tetragonal Ga<sub>5</sub>PAs<sub>4</sub> in I-4m2
functional: PET-OMAD-S (machine-learned potential)
remark: without LO-TO splitting
highest Γ-point phonon frequency: 343 cm-1

orthorhombic Zr<sub>2</sub>HfGeO<sub>8</sub> in Cmm2
functional: DFT (PBEsol)
remark: without LO-TO splitting
highest Γ-point phonon frequency: 783 cm-1

tetragonal SnGe<sub>3</sub>Si<sub>6</sub> in I-4m2, [110] axis strained by -3%, remaining dimensions unchanged
functional: GFN1-xTB (tight binding)
remark: without LO-TO splitting
highest Γ-point phonon frequency: 488 cm-1

orthorhombic IrSr<sub>2</sub>O<sub>3</sub> in Immm
functional: DFT (PBEsol)
remark: without LO-TO splitting
highest Γ-point phonon frequency: 812 cm-1

tetragonal tungstia in P-42<sub>1</sub>m, (100) in-plane biaxial strain of -2.25%
functional: HISS
remark: without LO-TO splitting
highest Γ-point phonon frequency: 1122 cm-1

rhombohedral chromium silicon tritelluride in R-3, uniaxial [1-100] strain of +0.8%
functional: PET-OMat-S+D3(BJ) (machine-learned potential)
remark: without LO-TO splitting
highest Γ-point phonon frequency: 499 cm-1
experiment: unstrained CrSiTe3 (R-3): highest zone-centre phonon 518.4 cm⁻¹ (single crystal, high-resolution Raman)

tetragonal RuCoNbSi<sub>2</sub> in I-4m2
functional: DFT (PBEsol)
remark: without LO-TO splitting
highest Γ-point phonon frequency: 544 cm-1

orthorhombic Mg<sub>2</sub>SO in Cmmm, applied [010]–[100] shear of +3.6%
functional: DFT (PBEsol)
remark: without LO-TO splitting
highest Γ-point phonon frequency: 534 cm-1

InAl2NAs2 in Imm2, -2.25% biaxial strain in the (100) plane, other dimensions held
functional: DFT (PBEsol)
remark: without LO-TO splitting
highest Γ-point phonon frequency: 749 cm-1

NbMoRuPt in Ama2
functional: SevenNet-0 (machine-learned potential)
remark: without LO-TO splitting
highest Γ-point phonon frequency: 287 cm-1

tetragonal LiRbCl<sub>2</sub> in P4/nmm, uniaxial [001] strain of +1.6%
functional: DFT (PBEsol)
remark: without LO-TO splitting
highest Γ-point phonon frequency: 386 cm-1

rhombohedral Li<sub>5</sub>HF<sub>4</sub> in R-3m
functional: r2SCAN meta-GGA
remark: without LO-TO splitting
highest Γ-point phonon frequency: 1131 cm-1

tetragonal In<sub>3</sub>Mg in I4/mmm
functional: AM05
remark: without LO-TO splitting
highest Γ-point phonon frequency: 180 cm-1

triclinic TiSnSiGeO<sub>7</sub> in P1
functional: MACE-MPA-0 (machine-learned potential)
remark: without LO-TO splitting
highest Γ-point phonon frequency: 874 cm-1

MgZn4Se2Te3 in R3m, -1% uniaxial strain along [1-100]
functional: DFT (PBEsol)
remark: without LO-TO splitting
highest Γ-point phonon frequency: 303 cm-1

alpha-oxygen, at 3 GPa
functional: PBEsol+D3(BJ)
remark: without LO-TO splitting
highest Γ-point phonon frequency: 1609 cm-1

C40 moly disilicide, (10-10) in-plane biaxial strain of +2.4%
functional: DFT (PBEsol)
remark: without LO-TO splitting
highest Γ-point phonon frequency: 397 cm-1
experiment: unstrained MoSi2 (I4/mmm): highest zone-centre phonon 440 cm⁻¹ (Raman scattering)

tetragonal Sn<sub>3</sub>Si<sub>7</sub> in I-4m2, -1.5% biaxial (001) strain at constant perpendicular cell length
functional: SevenNet-0 (machine-learned potential)
remark: without LO-TO splitting
highest Γ-point phonon frequency: 443 cm-1

monoclinic dialuminum trisulfide in C2/m, (001) in-plane biaxial strain of -2%
functional: MACE-MPA-0+D3(BJ) (machine-learned potential)
remark: without LO-TO splitting
highest Γ-point phonon frequency: 546 cm-1

hexagonal KBrF<sub>2</sub> in P6<sub>3</sub>/mmc, in the unit cell of RbBrF<sub>2</sub>
functional: r2SCAN meta-GGA
remark: without LO-TO splitting
highest Γ-point phonon frequency: 491 cm-1

Lu2CuO4 in Cmce, on the lattice of La2CuO4
functional: MACE-MPA-0 (machine-learned potential)
remark: without LO-TO splitting
highest Γ-point phonon frequency: 555 cm-1

trigonal InGa<sub>3</sub>PBi<sub>3</sub> in P3m1
functional: PET-OMAD-S (machine-learned potential)
remark: without LO-TO splitting
highest Γ-point phonon frequency: 290 cm-1

orthorhombic MoMg<sub>3</sub>P<sub>4</sub> in Pmn2<sub>1</sub>, uniaxial [100] strain of -0.5%
functional: HSE06 hybrid DFT
remark: without LO-TO splitting
highest Γ-point phonon frequency: 437 cm-1

trigonal Ga<sub>6</sub>Se<sub>5</sub>S in P3m1, at 1.5 GPa
functional: MACE-MPA-0+D3(BJ) (machine-learned potential)
remark: without LO-TO splitting
highest Γ-point phonon frequency: 322 cm-1

tetragonal SiGe in P-4m2
functional: DFT (PBEsol)
remark: without LO-TO splitting
highest Γ-point phonon frequency: 472 cm-1
experiment: Si0.5Ge0.5 (diamond-type random alloy, Fd-3m): highest zone-centre phonon 490 cm⁻¹ (film, 300 K, Raman scattering)

orthorhombic calcium magnesium dioxide in Pmmn, (001) in-plane biaxial strain of +1.6%
functional: r2SCAN+D3(BJ)-ATM
remark: without LO-TO splitting
highest Γ-point phonon frequency: 542 cm-1

tetragonal CuTaHf in P4/mmm
functional: HSE06 hybrid DFT
remark: without LO-TO splitting
highest Γ-point phonon frequency: 182 cm-1

orthorhombic Zn<sub>2</sub>HgSeTe<sub>2</sub> in Imm2, uniaxial [010] strain of -0.5%
functional: HISS
remark: without LO-TO splitting
highest Γ-point phonon frequency: 202 cm-1

tetragonal GaAgMg<sub>2</sub>Te<sub>4</sub> in I-42m, uniaxial [001] strain of +3%
functional: DFT (PBEsol)
remark: without LO-TO splitting
highest Γ-point phonon frequency: 262 cm-1

monoclinic Ga<sub>2</sub>Lu<sub>2</sub>P<sub>2</sub>SbAs in P2, in the unit cell of In<sub>2</sub>Ga<sub>2</sub>P<sub>2</sub>SbAs
functional: r2SCAN meta-GGA
remark: without LO-TO splitting
highest Γ-point phonon frequency: 347 cm-1

trigonal V<sub>2</sub>Ti<sub>4</sub>C<sub>3</sub> in P31m
functional: DFT (PBEsol)
remark: without LO-TO splitting
highest Γ-point phonon frequency: 682 cm-1

Mg2CaBN3 in P63/mmc, -1.5% biaxial strain in the (0001) plane, other dimensions held
functional: DFT (PBEsol)
remark: without LO-TO splitting
highest Γ-point phonon frequency: 1737 cm-1